compound, symmetry, system, experiment, method, remark, result
trigonal Ag2AuPt, "P-3m1, no. 164", 3/3 superlattice, -, EAM (force field), -, "VRH shear modulus G 42.65 GPa; Young's modulus (Voigt–Reuss–Hill average) 117.5 GPa; Poisson's ratio (Hill) 0.378; aggregate compressional wave velocity VP 3.711 km s⁻¹; speed of sound (shear waves, polycrystal) 1.645 km s⁻¹; θD from the mean sound velocity 219.3 K"
monoclinic SrBaC4, "Cm, no. 8", 1/1 superlattice, -, PET-OMat-S+D3(BJ) (machine-learned potential), -, B0 45 GPa
tetragonal Ga2Al2Co2Mn, "P4mm, no. 99", 1/1 superlattice, -, LDA, -, electronic DOS in a window of about ±0.4 eV centered on the Fermi energy 0.658 states/eV per atom; spin polarization P close to the Fermi level -32.02 %; maximum site-projected spin moment 1.323 μ_B; MAE per atom (> 0 for easy axis) 0.009 meV atom⁻¹; uniaxial magnetocrystalline anisotropy constant Ku (positive for easy axis) 0.116 MJ/m³; local orbital moment on the most magnetic species 0.038 μ_B
A-type Lu2O3, "P-3m1, no. 164", -, "Lu2O3 (body-centred cubic, Ia-3): formation enthalpy -448.9 kcal/mol (298.15 K)", LDA, doubtful: it includes the strain energy of another functional's geometry, ΔHf -3.81 eV atom⁻¹
NbNi, P4/mmm, -, "Nb6.5Ni6.5 (alloy, R-3m): formation enthalpy -293.8 kJ/mol, or -0.2342 eV/atom (calorimetry)", SCAN, doubtful: it includes the strain energy of another functional's geometry, ΔHf -0.16 eV atom⁻¹
KGaOTe, Pmm2, -, -, GGA-PBEsol, -, ΔHf -1.05 eV atom⁻¹
CuAl2-type NiTa2, -, -, -, LDA, -, electronic DOS in a window of about ±0.4 eV centered on the Fermi energy 0.941 states/eV per atom
Ca2Ir3Pb, R-3m, -, -, GGA-PBEsol, -, cell volume per atom 19.4 Å³/atom